- monoclinic Y₆ScGaN₈ in C2/m: DFT-LDA calculated band gap 0.24 eV
- InAlPI in P4mm, on the lattice of InGaPI: SCAN near-Fermi-level density of states (DOS, window half-width ≈ 0.2 eV) 0.334 states/eV per atom, mean carrier speed at the Fermi energy 5.988 10⁵ m/s
- tetragonal CaTiO₃ perovskite, -1% [110] uniaxial strain: GGA-PBE energy relative to the unstrained structure 1.053 meV per atom, uniaxial stress (+ tensile, − compressive) -2.757 GPa
- monoclinic Sn₂CGe in Pm: PET-OMat-S (machine-learned potential) minimum optical phonon frequency ω_min at the Γ point (imaginary modes negative) -30.86 cm⁻¹
- β-cristobalite SiO2 in I-42d: GGA-PBE atomic volume 15.6 A^3/atom; vs experiment: SiO2 (P3221): volume = 13.03 Å³/atom (diffraction)
- PdWS3Se in P3m1: DFT-LDA calculated band gap 0.00 eV
- trigonal Be₂PI in P3m1: DFT-LDA elastic stiffness c13 7.15 GPa, elastic stiffness c33 60.98 GPa, elastic stiffness c44 10.86 GPa, νH 0.259
- fcc Pt: optB88-vdW near-Fermi-level density of states (DOS, window half-width ≈ 0.2 eV) 1.890 states/eV per atom, mean carrier speed at the Fermi energy 4.083 10⁵ m/s, Hill shear modulus 55.86 GPa, VRH-averaged elastic modulus E 155.8 GPa, elastic stiffness c11 303.0 GPa, elastic stiffness c12 218.1 GPa; vs experiment: shear modulus = 61 GPa (polycrystal, 291 K, pure, cast), Young's modulus = 170 GPa (polycrystal, wire), C11 = 347 GPa (cubic, single crystal, 298 K), C12 = 250.7 GPa (single crystal, 300 K)
- layered LiVS₂: GGA-PBE (remark: doubtful) near-Fermi-level density of states (DOS, window half-width ≈ 0.2 eV) 0.450 states/eV per atom, mean carrier speed at the Fermi energy 2.873 10⁵ m/s
- monoclinic Ga₆P₄SbAs in Pm: GFN1-xTB (tight binding) atomic volume 23.7 A^3/atom
- monoclinic Ge₃Si in C2/m: r²SCAN minimum optical phonon frequency ω_min at the Γ point (imaginary modes negative) 92.64 cm⁻¹
- monteponite (CdO): DFT-LDA longitudinal wave speed cL in a polycrystal 5.202 km s⁻¹, transverse acoustic velocity vT in polycrystalline form 2.423 km s⁻¹, θD^el 349.0 K; vs experiment: Debye temperature = 415 K (cubic)